Simulation summary

compound & space group & case & expt. & theory & result \\
\hline
SnBr2I2 & C2/c & - & SnBr2I2 (phase not stated): density 3.631 g/cm³ (288 K) & r²SCAN+D3(BJ) & lattice constant a 13.39 Å; lattice constant b 6.015 Å; lattice constant c 11.49 Å; density 4.258 g/cm³; mean distance to the nearest neighbour 2.553 Å; β of the conventional cell 116.2 ° \\
SrLaPt2As2 & P-3m1 & - & - & DFT-r2SCAN & lattice constant a 4.318 Å; lattice constant c 8.598 Å; density 9.170 g/cm³; mean distance to the nearest neighbour 2.754 Å \\
Rb5TlC2O6F2 & Pm & - & - & DFT-r2SCAN & lattice constant a 7.520 Å; lattice constant b 5.970 Å; lattice constant c 7.550 Å; density 4.410 g/cm³; mean distance to the nearest neighbour 1.981 Å; β of the conventional cell 118.7 ° \\
Ti3TaIn2C2 & P3m1 & - & - & DFT-r2SCAN & lattice constant a 3.125 Å; lattice constant c 14.26 Å; density 7.959 g/cm³; mean distance to the nearest neighbour 2.351 Å \\
BaNi3 & R-3m & - & - & DFT-r2SCAN & lattice constant a 4.083 Å; density 6.779 g/cm³; mean distance to the nearest neighbour 2.493 Å \\
BaAg2TiF8 & P2/m & - & - & DFT-r2SCAN & lattice constant a 4.524 Å; lattice constant b 7.608 Å; lattice constant c 5.509 Å; density 4.869 g/cm³; mean distance to the nearest neighbour 2.103 Å; β of the conventional cell 96.07 ° \\
MoSi2-type Au2Al & I4/mmm & under biaxial strain of -0.5% in the (001) plane & - & DFT-r2SCAN & lattice constant a 3.328 Å; lattice constant c 8.844 Å; density 14.28 g/cm³; mean distance to the nearest neighbour 2.726 Å; shortest distance from Al to its first shell of neighbours 2.726 Å; longest distance from Al to its first shell of neighbours 3.328 Å \\
IrSCl & P3m1 & - & - & HSE06+D3 & lattice constant a 3.457 Å; lattice constant c 5.717 Å; density 7.291 g/cm³; mean distance to the nearest neighbour 2.362 Å; mean distance from S to its 3 nearest neighbours 2.305 Å \\
OsHCl6 & C2/m & under 2 GPa & - & r²SCAN+D3(BJ) & lattice constant a 5.960 Å; lattice constant b 10.13 Å; lattice constant c 5.909 Å; density 4.088 g/cm³; mean distance to the nearest neighbour 1.999 Å; mean distance from the Cl site to its first shell of neighbours 2.029 Å \\
C49-TiSi2 & - & - & density 3.9 g/cm³ (C49); TiSi2 (Cmcm): a = 3.55, b = 13.49, c = 3.55 Å (film, X-ray diffraction, on the paper's own axes) & DFT-r2SCAN & lattice constant a 3.529 Å; lattice constant b 13.51 Å; lattice constant c 3.564 Å; density 4.067 g/cm³; mean distance to the nearest neighbour 2.489 Å \\
roquesite (CuInS2) & - & - & a = 5.51, c = 11.06 Å (experimental value quoted from Hahn et al.), density 4.75 g/cm³ (chalcopyrite) & DFT-r2SCAN & lattice constant a 5.521 Å; lattice constant c 11.13 Å; density 4.746 g/cm³; mean distance to the nearest neighbour 2.356 Å \\
MgHf3N4 & Pm-3m & - & - & DFT-r2SCAN & lattice constant a 4.472 Å; density 11.43 g/cm³; mean distance to the nearest neighbour 2.236 Å \\
NbVWSi6 & Fmm2 & - & - & DFT-r2SCAN & lattice constant a 4.541 Å; lattice constant b 7.917 Å; lattice constant c 13.59 Å; density 6.746 g/cm³; mean distance to the nearest neighbour 2.591 Å \\
Nb3Se2Te4 & P3m1 & under 4 GPa & - & r²SCAN+rVV10 & lattice constant a 3.534 Å; lattice constant c 19.99 Å; density 7.272 g/cm³; mean distance to the nearest neighbour 2.707 Å; shortest distance from Te to its first shell of neighbours 2.754 Å; longest distance from Te to its first shell of neighbours 2.769 Å \\
KNa2TlCl4 & P2/m & - & - & DFT-HSE06 & lattice constant a 7.342 Å; lattice constant b 4.234 Å; lattice constant c 7.521 Å; density 3.238 g/cm³; mean distance to the nearest neighbour 2.952 Å; β of the conventional cell 108.9 ° \\
CsAlS2 & C2/c & +1.6% uniaxial strain along [010] & - & DFT-r2SCAN & lattice constant a 7.490 Å; lattice constant b 12.60 Å; lattice constant c 5.787 Å; density 2.946 g/cm³; mean distance to the nearest neighbour 2.619 Å; shortest distance from Cs to its first shell of neighbours 3.708 Å \\